DFT results

Q: What does LAK give for LiCu2VS4 [P-42m]?
A: The formation energy is -0.98 eV per atom.

Task: estimate the r²SCAN result for a (010)-oriented surface of ordered In₀.₅Al₀.₅N [Pna2₁, no. 33] (film thickness 16.6 Å).
Answer: electron affinity 4.02 eV

Task: estimate the r²SCAN+D3(BJ) result for a Sb dopant on a S site (site 2 of 3) in PtSeS [P3m1, no. 156] (Sb doping level: 8.33%).
Answer: density of states within about 0.4 eV of the Fermi level 0.173 states/eV per atom

Q: What does PBEsol give for a thin film exposing the (112̄0) face of SrLa (roughly 8 angstroms thick)?
A: The density of states within about 0.2 eV of the Fermi level is 1.856 states/eV per atom.

Task: estimate the LDA result for ScCu2InO4 [P-3m1].
Answer: elastic constant C13 122.2 GPa, elastic constant C33 401.4 GPa and elastic constant C44 18.49 GPa

Task: estimate the PBEsol result for the (110) surface of rock-salt AlAs [Fm-3m] (13.0 Å film) (remark: doubtful).
Answer: density of states within about 0.2 eV of the Fermi level 0.297 states/eV per atom

Task: estimate the PBE result for BN [Fmm2] (remark: doubtful: it includes the strain energy of another functional's geometry).
Answer: formation energy -1.27 eV per atom
As measured, BN (phase not stated) has a formation enthalpy of -254 kJ/mol, or -1.3161 eV/atom (298 K).

Task: estimate the LDA result for the (100) surface of ZrTiO4 [I-4m2] (7.7 Å film).
Answer: surface energy 0.87 J/m²

Q: What does LDA give for a Cl dopant on an O site (next to 3 Sn) in ZrSnO₄ [P3̄m1, no. 164] (substituted fraction x = 1/16) (remark: doubtful: it includes the strain energy of another functional's geometry)?
A: The substitution energy is 2.30 eV.

Q: What does PBE give for a (110)-oriented surface of CaF2-type nickel disilicide (film thickness 3.8 Å)?
A: The density of states within about 0.2 eV of the Fermi level is 0.312 states/eV per atom.

Q: What does PBE give for a F dopant on an O site (next to 1 Si and 2 Ti) in TiSiO₄ (titanium orthosilicate) [Cmmm, no. 65] (F doping level: 6.25%) (remark: doubtful)?
A: The net spin moment of the cell is 1 μB and the largest spin moment on one atom is 0.410 μB.

Q: What does r²SCAN give for Li₂HOI [Pnma, no. 62]?
A: The formation energy is -1.61 eV per atom.

Task: estimate the PBE+D2 result for the (10-10) surface of LiI [P63mc] (4.0 Å film).
Answer: ionization potential 6.62 eV
Experiment gives LiI (Fm-3m) an ionisation energy of 7.3 eV (photoemission threshold).

Q: What does AM05 give for InBi (indium bismuthide) [P4/nmm, no. 129] ((001) biaxial strain, ε_∥ = +0.5%)?
A: The density of states within about 0.4 eV of the Fermi level is 0.370 states/eV per atom.

Task: estimate the r²SCAN result for a (112̄0)-oriented surface of HgZnSeTe [R3m, no. 160] (film thickness 6.5 Å).
Answer: calculated band gap 1.29 eV

Q: What does EAM (force field) give for fcc gold?
A: The volume is 17.0 Å³ per atom.
In the lab, it shows a volume of 16.88 Å³/atom (293 K, diffraction).

Task: estimate the r²SCAN result for ScGaO₃ [R3c, no. 161].
Answer: calculated band gap 4.60 eV

Task: estimate the rev-vdW-DF2 result for an ultrathin sheet of SnGeS₃ [P2₁/c, no. 14] (2-layer).
Answer: mean distance to the nearest neighbour 2.318 Å, height between the outermost atoms 14.38 Å and mean spacing of the layers 7.052 Å

Task: estimate the revPBE result for LaLuO3 [P3m1].
Answer: hole mass (harmonic mean over directions) 1.138 m_e

Task: estimate the HSE06 result for ordered Sc₀.₅Al₀.₅N [R3̄m, no. 166].
Answer: calculated smallest direct gap 3.945 eV

Task: estimate the LDA result for NbW₃O₈ [C222, no. 21].
Answer: volume 10.7 Å³ per atom

Q: What does r²SCAN give for a neutral missing O atom (next to 2 Ti) in ordered Hf₀.₅Ti₀.₅O₂ [Pmc2₁, no. 26] (simulation box of 24 atoms)?
A: The calculated widest gap near the Fermi level is 2.779 eV and the calculated gap between filled and empty levels is 0.776 eV.
Experimentally, Hf0.5Ti0.5O2 (orthorhombic, Pbcn) has an optical gap of 3.42 eV (film, annealed, indirect allowed transition, XPS Hf:Ti 0.38:0.62, optical absorption).

Task: estimate the PBE result for Pd substituting for Pt in PtZnSn2 [P-3m1] (1 in 9).
Answer: density of states within about 0.4 eV of the Fermi level 0.427 states/eV per atom

Task: estimate the vdW-DF-C09 result for an ultrathin sheet of ordered HfSe₁.₅S₁.₅ [Pm, no. 6] (layer count 1).
Answer: calculated smallest direct gap 0.513 eV